DFT results

| Formula | Symmetry | observed | Method | Result |
|---|---|---|---|---|
| B1 H1 K1 O9 P2 Sc1 | P-1 | - | r2SCAN | B 2p orbital occupancy per atom 1.1; occupied B 2p band center relative to the valence band maximum -6.42 eV; P 3p orbital occupancy per atom 1.1; occupied P 3p band center relative to the valence band maximum -5.05 eV; O 2p orbital occupancy per atom 5.0; occupied O 2p band center relative to the valence band maximum -2.79 eV |
| Au1 Mg4 Y1 | P-62m | - | r2SCAN | average Bader volume of Y 20.6 Å3; average Bader volume of Mg 15.8 Å3; average Bader volume of Au 48.3 Å3 |
| Cu1 Rh1 Se2 | R-3m | - | r2SCAN | effective hole mass parallel to the ab plane 1.6 m_0; m*<sub>h</sub>,∥c 0.71 m_0 |
| Am2 Mg1 O6 V1 | C2/m | - | r2SCAN+U | valence band edge splitting ΔE<sub>v</sub> between spin channels 2.01 eV; energy of the other spin channel's band edge above the conduction band minimum 1.50 eV |
| Mn2TiSe3 | Pm | - | r2SCAN+rVV10 | stiffness matrix element C<sub>46</sub> 10.7 GPa |
| Cu4 La1 Pt1 | F-43m | - | r2SCAN | calculated SOC-corrected band gap 0.00 eV |
| Fe1 P4 | P2<sub>1</sub>/c | - | r2SCAN | average Bader volume of Fe 10.5 Å3; average Bader volume of P 15.2 Å3 |
| Ge1 Rb4 Se6 Sn1 | P1 | - | r2SCAN+rVV10 | m* of holes at 9° from the a-axis 1.4 m_0; hole effective mass at 12° from [01−1] 6.0 m_0; hole effective mass at 17° from [1−1−1] 27 m_0 |
| Te1 Y4 Zn1 | Pnma | - | r2SCAN | N_4d(E<sub>F</sub>) of Y in states/(eV·Y atom) 0.98; N_3d(E<sub>F</sub>) of Zn in states/(eV·Zn atom) 0.010; N_5s(E<sub>F</sub>) of Te in states/(eV·Te atom) 0.008; N_5p(E<sub>F</sub>) of Te in states/(eV·Te atom) 0.048 |
| Pd8 Se1 Si2 | C2/m | - | r2SCAN | mean Bader effective charge Q<sub>B</sub> of Pd -0.22 e; mean Bader effective charge Q<sub>B</sub> of Si 1.00 e; mean Bader effective charge Q<sub>B</sub> of Se -0.22 e |
| Ag1 Ca1 Cu1 Si2 | I-4m2 | - | r2SCAN | shortest Si–Si bond length 2.31 Å; nearest-neighbour bond length d(Ag–Si) 2.50 Å; nearest-neighbour bond length d(Cu–Si) 2.50 Å; nearest-neighbour bond length d(Ca–Si) 3.15 Å |
| YMgCu | Pnma | - | r2SCAN | mean Bader effective charge Q<sub>B</sub> of Y 1.43 e; mean Bader effective charge Q<sub>B</sub> of Mg 1.01 e; mean Bader effective charge Q<sub>B</sub> of Cu -2.44 e |
| Fe2RuSi | Pmmm | Fe2RuSi (Fm-3m): saturation moment per atom = 1.218 μB (saturation magnetization at 5 K) | r2SCAN | magnetization M 0.00 μB/atom |
| Cu4 La5 Zn1 | P4/mmm | - | r2SCAN | absorptive part of the interband relative permittivity at 3 eV 8.4; absorptive part of the interband relative permittivity at 5 eV 7.4 |
| Ga5 Ge1 Ru6 | Cmmm | - | r2SCAN | N_4d(E<sub>F</sub>) of Ru in states/(eV·Ru atom) 1.39; N_4s(E<sub>F</sub>) of Ga in states/(eV·Ga atom) 0.028; N_4p(E<sub>F</sub>) of Ga in states/(eV·Ga atom) 0.12; N_4s(E<sub>F</sub>) of Ge in states/(eV·Ge atom) 0.031; N_4p(E<sub>F</sub>) of Ge in states/(eV·Ge atom) 0.11 |
| Br1 Hg2 I1 | I4mm | - | HSE06 | calculated band gap E<sub>g</sub> 2.37 eV |
| F7 Sc1 Sn1 | P2<sub>1</sub>/c | - | r2SCAN | mean Bader effective charge Q<sub>B</sub> of Sc 2.32 e; mean Bader effective charge Q<sub>B</sub> of Sn 2.89 e; mean Bader effective charge Q<sub>B</sub> of F -0.74 e |
| Ag3IO6 | C2/m | - | r2SCAN | average electron effective mass 1.60 m_0 |
| Bi2 Ti1 Y6 | P-62m | - | r2SCAN+rVV10 | calculated band gap E<sub>g</sub> 0.00 eV |
| Ca3In2Cl8 | C2/m | - | r2SCAN+rVV10 | zz component of the In electric-field-gradient tensor in its principal axis system -1.66 ×10²¹ V/m²; In-site field-gradient asymmetry parameter 0.16; magnitude of C<sub>Q</sub>(In) 31.0 MHz; highest In NQR frequency 5.15 MHz |
| Al1 Bi2 Fr2 Li1 | Ibam | - | r2SCAN+rVV10 | formation enthalpy -0.51 eV/atom |
| Li1 Lu1 Se2 | R-3m | - | r2SCAN | average electron effective mass 0.44 m_0 |
| Ca6 Sn1 Tl5 | Cmmm | - | r2SCAN | wavelength of the reflectance dip 460 nm; R<sub>min</sub> at the reflectivity dip 45 % |
| La2 Ni4 Rh1 Sb3 | P-4m2 | - | r2SCAN | theoretical density 8.47 g/cm3 |